Simulation summary

Compound	Symmetry	System	observed	Theory	Remark	Result
B2 RhAl	Pm-3m	-	-	DFT-HSE06	-	cell volume per atom 13 Å3/atom
orthorhombic PbCsBr3	Pnma	after r2SCAN+rVV10 structural relaxation	-	B3LYP	-	theoretical band gap E_g 3.1 eV
Ca2N	R-3m	-	a = 3.624, c = 19.1 Å (powder diffraction)	rev-vdW-DF2	-	lattice constant a 3.573 Å; unit-cell edge length c 18.983 Å
Fe4O5	Cmcm	-	-	AM05	-	spin moment at the Fe site 3.34 Bohr magnetons; spin moment at the O site 0.15 Bohr magnetons
Mn3Ta2O8	I41/a	-	-	B3LYP	-	theoretical band gap E_g 3.9 eV
LiBO2	P21/c	-	volume 9.26 Å³/atom (diffraction)	BEEF-vdW	-	cell volume per atom 10 Å3/atom
bertrandite Be4Si2O9H2	-	-	volume 8.94 Å³/atom (diffraction)	vdW-DF-cx	-	cell volume per atom 9 Å3/atom
zinc blende CdTe	-	-	a = 6.482 Å (zinc blende)	PBE0	-	lattice constant a 6.566 Å
half-Heusler MnPtSn	F-43m	-	-	BEEF-vdW	-	E_f -0.3 eV/atom
Os2Si3	Pbcn	-	volume 13.74 Å³/atom (diffraction)	rev-vdW-DF2	-	cell volume per atom 14 Å3/atom
zinc blende AlN	-	-	AlN (wurtzite, P63mc): formation enthalpy -318.4 kJ/mol (300 K)	DFT-r2SCAN	-	E_f -1.6 eV/atom
C40 VSi2	-	-	volume 12.82 Å³/atom (diffraction)	HSE06+D3	-	cell volume per atom 12 Å3/atom
Pb4V2O4(Se2O5)(SeO3)4	Fdd2	-	volume 15.07 Å³/atom (296 K, diffraction)	vdW-DF3-opt2	-	cell volume per atom 15 Å3/atom
TaCaO2N	Pmc21	r2SCAN-optimized structure	TaCaO2N (alloy, Pnma): band gap 2.44 eV	QSGW with the vertex	-	theoretical smallest direct band-gap energy E_g,dir 3.36 eV
BaAl4Se7	Pc	-	-	LAK	-	E_f -1.2 eV/atom
SnCsI3	Pnma	-	-	RPBE	-	theoretical smallest direct band-gap energy E_g,dir 1.02 eV
Li2ZnSnSe4	Pc	-	a = 6.685, b = 7.03 Å (single crystal, 296 K, single-crystal X-ray diffraction, on the paper's own axes)	DFT-PBEsol	-	lattice constant a 6.690 Å; b-axis lattice constant 7.025 Å; unit-cell edge length c 10.669 Å; angle β between lattice vectors a and c 128.80 deg
wurtzite-stannite CdCu2GeS4	Pmn21	r2SCAN-optimized structure	band gap 2.05 eV (orthorhombic wurtzite-like, quoted from earlier experiment)	B3LYP	-	theoretical band gap E_g 1.9 eV
Fe5Y3O12 garnet	-	-	ordered moment 3.75 μB (garnet, for Fe, octahedral (a) site, polarized neutron diffraction)	rev-vdW-DF2	-	spin moment at the Fe site 3.49 Bohr magnetons
Bi2I4O13	P212121	-	a = 5.683, b = 12.394, c = 16.849 Å (163 K, diffraction, on the paper's own axes)	LAK	-	lattice constant a 5.823 Å; b-axis lattice constant 12.545 Å; unit-cell edge length c 17.112 Å
kyawthuite (BiSbO4)	C2/c	-	-	r²SCAN+D3	of the electrons alone, at long wavelengths	RI 2.23; optical anisotropy Δn 0.105
hexagonal GaInO3	-	-	volume 11.42 Å³/atom (diffraction)	vdW-DF3-opt2	-	cell volume per atom 12 Å3/atom
tetragonal KN3	I4/mcm	-	electronic permittivity 2.3	HSE06+D3	-	optical dielectric constant 2.48
AuCu3-type Pd3Lu	-	-	volume 16.43 Å³/atom (diffraction)	MACE-MPA-0 (a learned potential that was trained on PBE), at its own relaxed structure and not DFT's	-	cell volume per atom 17 Å3/atom